Calculated properties

Sr2SnSiGe in Pm was studied in DFT-r2SCAN, where its atomic volume equals 27.8 Å³/atom.

Within DFT-r2SCAN, SrFeCoSi2 in I-4m2 (+1.5% biaxial strain in the (001) plane) is found to have an atomic volume of 17.0 Å³/atom.

Within DFT-HSE06, Al4BNSb4 in R3m is found to have an atomic volume of 22.8 Å³/atom.

3R-tungsten disulphide (under uniaxial strain of +1% in the [11-20] direction) was studied in rev-vdW-DF2, where its atomic volume equals 18.1 Å³/atom. When unstrained WS2 (R3m) is measured, the volume is 17.74 Å³/atom (diffraction).

Within DFT-PBEsol, Ga3PSb2 in I-4m2 (P = 1.5 GPa) is found to have an atomic volume of 24.9 Å³/atom.

Sn5GeSi4C2 in Cm (-2% biaxial strain in the (001) plane) was studied in DFT-HSE06, where its atomic volume equals 20.9 Å³/atom.

Within DFT-PBEsol, half-Heusler IrNbGe is found to have an atomic volume of 17.6 Å³/atom. Experiment gives IrNbGe (Pnma) a volume of 15.52 Å³/atom (diffraction).

Within PET-OMAD-S (machine-learned potential), ZnMgNa2As2 in P-4m2 is found to have an atomic volume of 21.6 Å³/atom.

Within r2SCAN+D3(BJ)-ATM, BZO (BaZrO3) in I4/mcm is found to have an atomic volume of 14.8 Å³/atom. As measured, BaZrO3 (Pm-3m) has a volume of 14.73 Å³/atom (diffraction).

ZnIrCa in Imma was studied in r2SCAN+SOC, where its atomic volume equals 17.9 Å³/atom.

Zn3S2Se in R3m was studied in PBEsol+U, where its atomic volume equals 19.8 Å³/atom.

Within r2SCAN+rVV10, L12 Pd3Ti is found to have an atomic volume of 14.6 Å³/atom. In the lab, Pd3Ti (Pm-3m) shows a volume of 13.94 Å³/atom (diffraction).

Within DFT-PBEsol, TeS in P63/mmc is found to have an atomic volume of 22.0 Å³/atom.

Within DFT-PBEsol, Ge5S4Se in C2/m is found to have an atomic volume of 19.5 Å³/atom.

Within DFT-r2SCAN, Sn2NiMn5N2 in I4/mmm is found to have an atomic volume of 13.4 Å³/atom.

YMg2Si2 in P4/mmm ((001) biaxial strain, ε = +1.6%) was studied in PET-OMAD-S (machine-learned potential), where its atomic volume equals 20.2 Å³/atom.